First-principles data

Task: estimate the HSE06 result for Tl2S3 (Cmc21).
Answer: calculated direct gap E_g^dir 1.39 eV

Q: What does r2SCAN+rVV10 give for Cd2ZnSe3 (Imm2)?
A: The calculated direct gap E_g^dir is 1.18 eV.
In experiments on Cd2ZnSe3 (alloy, P63mc), the band gap is 1.99 eV (295 K, photoluminescence).

Q: What does r2SCAN+rVV10 give for I-Cu2MoS4 (I-42m)?
A: The calculated direct gap E_g^dir is 1.56 eV.

Q: What does HSE06 give for AgCuCdSiTe4 (I-4)?
A: The calculated direct gap E_g^dir is 1.48 eV.